{"compound": "tetragonal ScRu2GeP", "space_group": "I4mm", "method": "PBEsol", "electronic DOS in a window of about ±0.2 eV centered on the Fermi energy [states/eV per atom]": 0.352, "Voigt–Reuss–Hill shear modulus [GPa]": 76.92, "Hill-averaged Young's modulus [GPa]": 202.0, "elastic stiffness constant C11 [GPa]": 294.5, "elastic stiffness constant C12 [GPa]": 141.0, "elastic stiffness constant C13 [GPa]": 116.6}
{"compound": "1T-NbTe2", "system": "pressure: 2 GPa", "method": "LDA (VWN)", "electronic DOS in a window of about ±0.2 eV centered on the Fermi energy [states/eV per atom]": 0.671, "mean Fermi velocity ⟨v_F⟩ [10⁵ m/s]": 4.392}
{"compound": "rhombohedral BaSrZnSi", "space_group": "R3m", "system": "in the BaSrZnAl lattice", "method": "PBEsol", "electronic DOS in a window of about ±0.2 eV centered on the Fermi energy [states/eV per atom]": 0.563, "mean Fermi velocity ⟨v_F⟩ [10⁵ m/s]": 2.399}
{"compound": "rhombohedral La2Rh", "space_group": "R-3m", "method": "rMGGAC", "electronic DOS in a window of about ±0.2 eV centered on the Fermi energy [states/eV per atom]": 1.038, "mean Fermi velocity ⟨v_F⟩ [10⁵ m/s]": 3.401}
{"compound": "orthorhombic TaV2W2Mo", "space_group": "Amm2", "method": "LDA", "electronic DOS in a window of about ±0.2 eV centered on the Fermi energy [states/eV per atom]": 0.850}
{"compound": "orthorhombic PdAuIn", "space_group": "Imma", "system": "in the NiAuIn lattice", "method": "OFR2", "electronic DOS in a window of about ±0.2 eV centered on the Fermi energy [states/eV per atom]": 0.338}
{"compound": "AlB2-type VB2", "method": "LDA", "electronic DOS in a window of about ±0.2 eV centered on the Fermi energy [states/eV per atom]": 0.391, "mean Fermi velocity ⟨v_F⟩ [10⁵ m/s]": 5.037}
{"compound": "cubic TiPd7", "space_group": "Fm-3m", "system": "(001) biaxial strain, ε = -1.5%", "method": "HSE06", "electronic DOS in a window of about ±0.2 eV centered on the Fermi energy [states/eV per atom]": 0.571, "strain energy E_s [meV per atom]": 4.007, "direction-averaged in-plane stress σ_ip (positive for tension) [GPa]": -2.817}
{"compound": "orthorhombic Mg3Cu2Zn", "space_group": "Cmmm", "system": "in the Mg3Au2Zn lattice", "method": "HSE06", "electronic DOS in a window of about ±0.2 eV centered on the Fermi energy [states/eV per atom]": 0.255}
{"compound": "WC-type MoC", "system": "+3% biaxial (10-10) strain at constant perpendicular cell length", "method": "WC", "electronic DOS in a window of about ±0.2 eV centered on the Fermi energy [states/eV per atom]": 0.233, "mean Fermi velocity ⟨v_F⟩ [10⁵ m/s]": 5.114}
{"compound": "gamma′-Ni3Al", "space_group": "Pm-3m", "system": "+1.6% biaxial strain in the (001) plane, other dimensions held", "method": "PBEsol", "electronic DOS in a window of about ±0.2 eV centered on the Fermi energy [states/eV per atom]": 0.910, "mean Fermi velocity ⟨v_F⟩ [10⁵ m/s]": 2.345, "DOS spin polarization near E_F [%]": -41.84, "highest spin moment of any atom [Bohr magnetons]": 0.267, "strain energy E_s [meV per atom]": 7.333, "direction-averaged in-plane stress σ_ip (positive for tension) [GPa]": 6.478, "measured": "unstrained Ni3Al (cubic Cu3Au type (L1_2), Pm-3m): ordered moment = 0.075 μB (for Ni, magnetisation)"}
{"compound": "VO2(R)", "method": "LAK", "electronic DOS in a window of about ±0.2 eV centered on the Fermi energy [states/eV per atom]": 0.429, "DOS spin polarization near E_F [%]": 100, "highest spin moment of any atom [Bohr magnetons]": 1.122}
{"compound": "tetragonal TaZnAl2", "space_group": "I-4m2", "method": "HSE06", "electronic DOS in a window of about ±0.2 eV centered on the Fermi energy [states/eV per atom]": 0.266, "mean Fermi velocity ⟨v_F⟩ [10⁵ m/s]": 6.890}
{"compound": "hexagonal YSb", "space_group": "P6_3/mmc", "method": "TM", "remark": "doubtful", "electronic DOS in a window of about ±0.2 eV centered on the Fermi energy [states/eV per atom]": 0.286, "mean Fermi velocity ⟨v_F⟩ [10⁵ m/s]": 4.769}
{"compound": "hexagonal TaAs2", "space_group": "P6_422", "method": "LDA", "electronic DOS in a window of about ±0.2 eV centered on the Fermi energy [states/eV per atom]": 0.525}
{"compound": "Mn2PtGe", "space_group": "P4/mmm", "system": "-3.6% uniaxial strain along [100]", "method": "HSE06", "electronic DOS in a window of about ±0.2 eV centered on the Fermi energy [states/eV per atom]": 0.319, "DOS spin polarization near E_F [%]": -8.47, "highest spin moment of any atom [Bohr magnetons]": 4.338, "strain energy E_s [meV per atom]": 6.679, "stress along the uniaxial loading direction (positive for tension) [GPa]": -3.417}